Formula; Space group; Case; Method; Remark; Calculated band gap [eV]; experimental value
Cd3HgSTe3; P3m1, no. 156; -; HSE06; -; 0.64; -
CaMnSiCO6; R3; -; PBEsol; -; 1.61; -
Bi4O7; P-1, no. 2; +2% equibiaxial strain in (001), other strain components zero; HSE06; -; 2.20; unstrained Bi4O7 (P-1): band gap = 1.89 eV (optical gap quoted from earlier work)
β-BeO; -; +2% uniaxial strain parallel to [110]; MN15; -; 10.54; unstrained BeO (wurtzite, P63mc): band gap = 10.5 eV (approximate value)
RbIn4I5; I4/m, no. 87; -; LDA; -; 1.23; -
SnMo3S5Te3; P3m1; -; HSE06+D3(BJ); -; 0.00; -
FrRbK2OBr2; I4mm, no. 107; -; DD-PBE0; -; 3.77; -
YH2S2Cl; P21/m; -; HSE06; -; 3.39; -
InGa3N4; Pmm2; at 16 GPa; HSEsol; -; 2.42; InGa3N4 (alloy, P63mc): band gap = 2.55 eV (film, 105 nm, 295 K, optical transmission)
Ca2PtH4; I4/mmm; -; r2SCAN; -; 0.38; -
ordered Hf0.5Zr0.5O2; C2/m, no. 12; -; HISS; -; 6.65; -
BaPtZn2Si; I4mm; -; HSEsol; -; 0.00; -
AlVO4; P2/c; -; HSE06; -; 2.81; -
InAsO4; I-4, no. 82; -; DD-r2SCANH; -; 6.98; -
Al2B2AsP3; Pm; -; LDA; -; 0.62; -
AlTaO4; F-43m; -; PBEsol+U; -; 5.05; -
ordered Mo0.25W0.75Te2; P-6m2, no. 187; -; HISS; -; 1.44; -
Zn2SSe; P-4m2; -; HSE06; -; 2.78; -
Rb2Ag2ThO4; C2/m; on the lattice of Rb2Na2ThO4; DD-r2SCANH; -; 3.39; -
rock-salt GaN; -; +1% uniaxial strain parallel to [001]; sX-LDA; -; 1.54; unstrained GaN (adamantine): band gap = 3.4 eV (300 K)
Ba2LaBiO6; C2/m, no. 12; -4.5% uniaxial strain parallel to [010]; HSE06; -; 3.66; unstrained Ba2LaBiO6 (C2/m): band gap = 1.6 eV (optical absorption)
Al2BP2As; P3m1, no. 156; -; GW (G₀W₀@r2SCAN); -; 1.90; -
SnSe2; I-42d, no. 122; -; SCAN+rVV10; doubtful: it relaxed to a cell whose proportions differ from the given one's by over 8%; 1.36; SnSe2 (CdI2 type, P-3m1): band gap = 1.03 eV (single crystal, 77 K, indirect, forbidden transitions, phonon energy ignored, optical absorption edge)
MgScCu4; F-43m, no. 216; +2% [111] uniaxial strain, lateral dimensions fixed; LAK; -; 0.00; -